Crystal  Space group  Case  Method  Remark  Top optical phonon [cm⁻¹]  observed
rhombohedral RuLaSrBaO<sub>6</sub>  R3  uniaxial strain ∥ [11-20]: -1.5%  PBEsol  not the ground state; without LO-TO splitting  720  -
orthorhombic AlIn<sub>4</sub>P<sub>4</sub>Sb  Imm2  uniaxial strain ∥ [010]: -0.75%  PET-OMAD-S (machine-learned potential)  without LO-TO splitting  392  -
wolframite-type TaScO<sub>4</sub>  -  uniaxial strain ∥ [010]: -3%  r2SCAN  without LO-TO splitting  838  -
orthorhombic HgZn<sub>2</sub>STe<sub>2</sub>  Imm2  -  r2SCAN  without LO-TO splitting  246  -
hexagonal InAg<sub>3</sub>Au<sub>2</sub>  P-6m2  -  PBEsol  without LO-TO splitting  174  -
orthorhombic Mg<sub>2</sub>BaO<sub>3</sub>  Immm  -  r2SCAN  without LO-TO splitting  526  -
tetragonal Mg<sub>5</sub>SeTe<sub>4</sub>  I-4m2  -  r2SCAN  without LO-TO splitting  294  -
trigonal Cu<sub>2</sub>AgPd<sub>3</sub>  P-3m1  +3.6% shear, axes [11-20] and [0001]  PET-OMat-S (machine-learned potential)  without LO-TO splitting  235  -
RhPt2Zn  Cmmm  -4.5% biaxial strain in the (001) plane  LDA  without LO-TO splitting  272  -
cubic Lu<sub>2</sub>SrS<sub>4</sub>  Fd-3m  -  r2SCAN  without LO-TO splitting  336  -
orthorhombic Sn<sub>3</sub>Ge<sub>2</sub>  Imm2  -  PBEsol  without LO-TO splitting  226  -
rhombohedral B<sub>4</sub>N<sub>2</sub>PAs  R3m  uniaxial strain ∥ [11-20]: +0.8%  r2SCAN  without LO-TO splitting  1087  -
hexagonal SnGaV<sub>4</sub>C<sub>2</sub>  P-6m2  -  PBEsol  without LO-TO splitting  698  -
tetragonal CaRbCsF<sub>4</sub>  I4mm  -  PET-MAD-S 1.6 (machine-learned potential)  without LO-TO splitting  415  -
cubic In<sub>2</sub>SrO<sub>4</sub>  Fd-3m  -  r2SCAN  without LO-TO splitting  599  -
tetragonal PbGeAs<sub>2</sub>  I-42d  -  PET-MAD-S 1.6 (machine-learned potential)  doubtful: it relaxed to a cell whose proportions differ from the given one's by over 8%; without LO-TO splitting  269  -
InAl4AsSb4  R3m  +1.5% uniaxial strain along [11-20]  r2SCAN  without LO-TO splitting  353  -
monoclinic TcBa<sub>2</sub>H<sub>7</sub>  Cm  +4.5% shear, axes [001] and [010]  r2SCAN  doubtful: the cell may not be fully relaxed; without LO-TO splitting  1942  -
rhombohedral AuCsF<sub>6</sub>  R-3  -  r2SCAN  without LO-TO splitting  623  highest zone-centre phonon = 640 cm⁻¹ (powder, infrared absorption)
BaLaAu2Sn2  P-3m1  -  PBEsol  without LO-TO splitting  156  -
tetragonal Ga<sub>2</sub>ZnMgSr  I-4m2  -0.75% (110) biaxial strain  HISS  without LO-TO splitting  247  -
rhombohedral KF<sub>3</sub>  R-3m  -  PET-MAD-S 1.6 (machine-learned potential)  without LO-TO splitting  465  -
orthorhombic In<sub>3</sub>Zr<sub>5</sub>  Cmmm  -  r2SCAN  without LO-TO splitting  197  -
WRu2Zn  P4/mmm  -  PET-OMat-S (machine-learned potential)  without LO-TO splitting  209  -
tetragonal Rb<sub>2</sub>AsF<sub>5</sub>  I4mm  with the lattice vectors of Cs<sub>2</sub>AsF<sub>5</sub>  LDA  without LO-TO splitting  599  -
Zn3SSeTe  Imm2  -  PBEsol  without LO-TO splitting  279  -
tetragonal TiS<sub>2</sub>  P4<sub>2</sub>/mnm  -  HSE06  without LO-TO splitting  413  -
BaCuAs  P-6m2  -  LDA  without LO-TO splitting  198  -
CuAu-ordered CuInS2  P-4m2  -  r2SCAN  without LO-TO splitting  306  CuInS2 (I-42d): highest zone-centre phonon = 328 cm⁻¹ (infrared spectroscopy)
tetragonal Be<sub>2</sub>NaRbP<sub>2</sub>  P4mm  -  r2SCAN  without LO-TO splitting  584  -
trigonal Ga<sub>2</sub>In<sub>2</sub>STe<sub>3</sub>  P3m1  -  r2SCAN+D3(BJ)  without LO-TO splitting  287  -
tetragonal ZnMgAu<sub>2</sub>  P4/mmm  -  MACE-MPA-0 (machine-learned potential)  without LO-TO splitting  236  -